Ca2Te3O8 (space group P-1)
functional: r2SCAN
volume: 16.2 Å³ per atom

C11H9N3 (space group P-1)
functional: r2SCAN+rVV10
volume: 9.5 Å³ per atom
measured: volume 10.06 Å³/atom (150 K, diffraction)